Computed values

- tetragonal UNi4P2 (P42/mnm): r2SCAN, harmonic top of the phonon spectrum by r2SCAN 372 cm⁻¹, lowest phonon among the waves that double the cell (negative if imaginary) by r2SCAN 65 cm⁻¹, ratio of the lowest phonon gap's upper edge to its lower (1 if there is no gap) by r2SCAN 1.09, harmonic heat capacity per volume at 298 K by r2SCAN 2.942 MJ/(m³·K)
- triclinic Na2HfSi2O7 (P-1), (1-10)-oriented surface: r²SCAN ionization potential 5.80 eV
- orthorhombic WCoSi (Pnma): r²SCAN formation energy -0.30 eV per atom
- monoclinic Cu2MgSiO5 (C2/m): r2SCAN+U shear modulus 53 GPa, Young's modulus 140 GPa
- orthorhombic BaMgTe2 (Pnma), (102)-oriented surface: r2SCAN+rVV10 surface energy 0.58 J/m²
- trigonal BaPbTeO6 (P312): r²SCAN density 6.29 g/cm³, energy above competing phases -27 meV/atom, cohesive energy 4.33 eV/atom
- rhombohedral MgHfO3 (R-3), element: O: harmonic phonons in HSE06 (as a correction to r2SCAN's) root-mean-square displacement of O along one axis at 0 K by HSE06 0.0525 Å, root-mean-square displacement of O along one axis at 298 K by HSE06 0.072 Å
- triclinic ordered CuIn0.5Al0.5Se1.5S0.5 (P1): HSE theoretical least direct gap 1.59 eV
- orthorhombic Zr3Ru (Cmcm), (001)-oriented surface: r²SCAN (remark: perhaps lowered by a distortion) surface energy 1.66 J/m²
- monoclinic Y4N2S3 (C2/m): r²SCAN volume 21.2 Å³ per atom
- tetradymite-type Sb2Te2Se: HSE theoretical least direct gap 0.39 eV, theoretical band gap with spin-orbit coupling 0.09 eV [lab value: band gap = 0.34 eV (296 K, optical transmission)]
- tetragonal CaGaN (P4/nmm): r2SCAN with the coupling to phonons Sommerfeld coefficient γ in r2SCAN, with any correction for spin-orbit coupling 1.27 mJ/(mol K²)
- CdTe (F-43m), temperature: 300: Boltzmann equation in PET-MAD, on a structure that the potential relaxed and DFT didn't mean lattice thermal conductivity at 300 K by the Boltzmann equation in a learned potential 5.59 W/(m K), lattice thermal conductivity in its best direction at 300 K by the Boltzmann equation in a learned potential 5.59 W/(m K), lattice thermal conductivity in its worst direction at 300 K by the Boltzmann equation in a learned potential 5.59 W/(m K), ratio of the best direction's lattice thermal conductivity to the worst's at 300 K by the Boltzmann equation in a learned potential 1.00, mean lattice thermal conductivity with one isotope of each element at 300 K by the Boltzmann equation in a learned potential 5.72 W/(m K), mean width of the phonons, as a share of their frequency, at 300 K by the Boltzmann equation in a learned potential 3.15 % [lab value: thermal conductivity = 7.5 W/(m K) (300 K)]
- monoclinic Y2MoO6: DD-RSH-CAM with spin-orbit coupling theoretical band gap 4.53 eV
- monoclinic HgHS (P21/c): r2SCAN+rVV10 net magnetic moment 0.00 μB per atom
- Ho5SiSe5 (C2/m): r²SCAN formation energy -1.97 eV per atom
- HoPdGa (Pnma): r²SCAN formation energy -0.96 eV per atom
- Li2V4O11 (C2/m): r2SCAN+D4 volume 11.1 Å³ per atom
- monoclinic LiCu5I6 (C2): r2SCAN with independent particles and HSE06's gap, at 589 nm birefringence at 589 nm, if that lies below the direct gap 0.003, refractive index at 589 nm, if that lies below the direct gap 2.30
- orthorhombic YTaN2 (Pnma), (011)-oriented surface: r²SCAN work function 2.42 eV
- tetragonal Pr2Pt2In (P4/mbm): GGA-PBEsol bulk modulus 98 GPa
- rhombohedral ordered In1.5Ga0.5O3 (R-3): HSE net magnetic moment 0.00 μB per atom
- CsCl-type IrGa: r²SCAN density 15.69 g/cm³, energy above competing phases 11 meV/atom, cohesive energy 5.41 eV/atom, states at Fermi level 0.26 per eV per atom
- orthorhombic Ca3Ga2Si2 (Immm): r2SCAN, with independent particles film's extinction coefficient k at 193 nm 2.02, film's refractive index n at 193 nm 1.22, thickness for an optical density of 3 at 193 nm 55 nm
- hexagonal MgHfB4 (P6/mmm): GGA-PBEsol volume 9.7 Å³ per atom
- hexagonal AlZr3N2 (P63/mmc), (10-10)-oriented surface: r²SCAN work function 3.34 eV
- hexagonal LuGaO3 (P63cm): a photodiode's simulation (drift-diffusion, with HSE06's gap and AMSET on r2SCAN's bands) photodiode bandwidth 8.64 GHz, bandwidth-efficiency product 8.64 GHz, saturation current density 651.7 A/cm², quantum efficiency at 193 nm 100 %
- rhombohedral Mg6Al7 (R-3m), temperature: 300: r²SCAN share of the heat-carrying phonons' scattering that is by four-phonon collisions at 300 K by the Boltzmann equation in r2SCAN 9.1 %, free path beyond which half of the heat is carried at 300 K by the Boltzmann equation in r2SCAN 9.6 nm
- TlLaSe2 (R-3m), temperature: 300: Boltzmann equation in the hybrid HSE06 mean lattice thermal conductivity at 300 K by the Boltzmann equation in HSE06 0.985 W/(m K), lattice thermal conductivity in its worst direction at 300 K by the Boltzmann equation in HSE06 0.65 W/(m K), ratio of the best direction's lattice thermal conductivity to the worst's at 300 K by the Boltzmann equation in HSE06 1.77, mean width of the phonons, as a share of their frequency, at 300 K by the Boltzmann equation in HSE06 4.81 %, share of the lattice thermal conductivity that is tunnelling between modes at 300 K by the Boltzmann equation in HSE06 7.37 %
- MgAuSb (F-43m), (110) surface: r²SCAN surface energy 0.68 J/m²
- monoclinic La2Rh2Zn (C2/c): linear response in r2SCAN electron-phonon coupling λ 0.548
- tetragonal RbCaAs (P4/nmm): strained cells' stresses (r2SCAN+rVV10) longitudinal modulus, as AMSET was given it 40 GPa